Computed values

formula & symmetry & case & theory & workfunction [eV] & measured \\
\hline
L12-ordered Pt$_{3}$Ni & - & (100) surface plane, outermost layer 2 Pt, subsurface NiPt & DFT-r2SCAN & 5.6 & - \\
hexagonal Bi$_{3}$Ca$_{5}$O$_{12}$ & P$\bar{6}$2m, hexagonal & (0001) surface plane, outermost layer BiO$_{2}$ (out of Bi$_{3}$O$_{6}$), subsurface Ca$_{5}$O$_{6}$ & DFT-r2SCAN & 4.8 & - \\
orthorhombic CoErSi & Pnma, orthorhombic & (101) surface plane, outermost layer Er, subsurface ErSi & DFT-r2SCAN & 3.0 & - \\
monoclinic Ni$_{2}$Y$_{3}$La$_{2}$ & C2/m, monoclinic & (20$\bar{1}$) surface plane, outermost layer La, subsurface Y & DFT-r2SCAN & 2.8 & - \\
ScMg2Rh & I4/mmm & (103) surface, ending in Sc over Rh & DFT-r2SCAN & 2.9 & - \\
orthorhombic Ir$_{5}$Co$_{4}$ & Immm, orthorhombic & (010) surface plane, outermost layer Co$_{2}$Ir, subsurface 3 Ir & DFT-r2SCAN & 4.7 & - \\
cubic GaPt & P2$_{1}$3, cubic & (110) surface plane, outermost layer Ga, subsurface GaPt & DFT-r2SCAN & 4.8 & - \\
tetragonal Al$_{2}$Mg$_{9}$Sr & I4$_{1}$/amd, tetragonal & (101) surface plane, outermost layer a half-occupied layer of Al, subsurface 2 Mg & DFT-r2SCAN & 3.5 & - \\
monoclinic Ti$_{5}$KSe$_{8}$ & C2/m, monoclinic & (40$\bar{1}$) surface plane, outermost layer Se, subsurface Se and Ti & DFT-r2SCAN & 4.3 & - \\
A15 Cr$_{3}$Ge & - & (110) surface plane, outermost layer Ge, subsurface Cr & DFT-r2SCAN & 4.9 & - \\
Sr3Pt4Al4 & I-43m & (211) surface, ending in Sr2Al over 2 Pt & DFT-r2SCAN & 2.9 & - \\
monoclinic NbSe$_{3}$ & P2$_{1}$/m, monoclinic & (001) surface plane, outermost layer Se, subsurface 2 Se and Nb & r2SCAN+rVV10 & 4.5 & - \\
monoclinic Pt$_{7}$Co$_{5}$ & Cm, monoclinic & (001) surface plane, outermost layer 3 Pt, subsurface Co$_{2}$Pt & DFT-r2SCAN & 5.5 & - \\
monoclinic ZnNi$_{3}$B$_{2}$ & C2/m, monoclinic & (001) surface plane, outermost layer Zn, subsurface Ni & DFT-r2SCAN & 3.7 & - \\
tetragonal ZnMn$_{7}$N$_{2}$ & P4/mmm, tetragonal & (001) surface plane, outermost layer MnZn, subsurface Mn$_{2}$N & DFT-r2SCAN & 4.1 & - \\
Co2NbSn & Fm-3m & (100) surface, ending in NbSn over 2 Co & DFT-r2SCAN & 3.9 & - \\
hexagonal ZnAgBa & P$\bar{6}$m2, hexagonal & (0001) surface plane, outermost layer a half-occupied layer of Ba, subsurface AgZn & DFT-r2SCAN & 2.0 & - \\
trigonal PdNiBa$_{6}$ & P$\bar{3}$1c, trigonal & (10$\bar{1}$0) surface plane, outermost layer a half-occupied layer of Ba$_{4}$Ni$_{2}$, subsurface Ba$_{4}$Pd & DFT-r2SCAN & 2.3 & - \\
monoclinic Sc$_{3}$Te$_{4}$ & C2/m, monoclinic & (001) surface plane, outermost layer Sc, subsurface Te & r2SCAN+rVV10 & 3.4 & - \\
tetragonal Ir$_{3}$Co & I4/mmm, tetragonal & (001) surface plane, outermost layer 2 Ir, subsurface CoIr & DFT-r2SCAN & 5.4 & - \\
cubic In$_{2}$Sr$_{6}$N & Fm$\bar{3}$m, cubic & (100) surface plane, outermost layer Sr$_{4}$N, subsurface Sr & DFT-r2SCAN & 2.5 & - \\
antiperovskite SnFe$_{3}$C & - & (110) surface plane, outermost layer FeSnC, subsurface 2 Fe & DFT-r2SCAN & 4.8 & - \\
tetragonal Ca$_{5}$Ge$_{3}$ & I4/mcm, tetragonal & (101) surface plane, outermost layer Ca, subsurface Ca and Ge & DFT-r2SCAN & 2.6 & - \\
TiP-type ZrP & - & (10$\bar{1}$1) surface plane, outermost layer a half-occupied layer of P, subsurface P and Zr & DFT-r2SCAN & 4.4 & - \\
monoclinic Ga$_{4}$Au$_{2}$Ca$_{3}$ & C2/m, monoclinic & (100) surface plane, outermost layer Au, subsurface Ga & DFT-r2SCAN & 4.0 & - \\
rhombohedral PdRh$_{2}$Sc$_{4}$ & R$\bar{3}$m, rhombohedral & (0001) surface plane, outermost layer Sc, subsurface Rh & DFT-r2SCAN & 2.8 & - \\
T2-phase Ta$_{5}$GeB$_{2}$ & - & (110) surface plane, outermost layer B, subsurface Ta$_{4}$B$_{2}$ & DFT-r2SCAN & 4.8 & - \\
T2-Mo$_{5}$SiB$_{2}$ & - & (001) surface plane, outermost layer a half-occupied layer of Si, subsurface 2 Mo & DFT-r2SCAN & 4.5 & - \\
cubic SnZnRhRu & F$\bar{4}$3m, cubic & (111) surface plane, outermost layer Rh, subsurface Sn & DFT-r2SCAN & 4.7 & - \\
Ag & Fm-3m & (111) surface, ending in Ag over Ag & DFT-r2SCAN & 4.4 & work function 4.72 eV (fcc, (111) face, photoelectric measurement) \\
Ca3Ir4Ge4 & I-43m & (110) surface, ending in CaIr2Ge2 over Ir & DFT-r2SCAN & 3.9 & - \\
hexagonal Ni$_{5}$Pu & P6/mmm, hexagonal & (0001) surface plane, outermost layer PuNi$_{2}$, subsurface 3 Ni & DFT-r2SCAN & 4.0 & - \\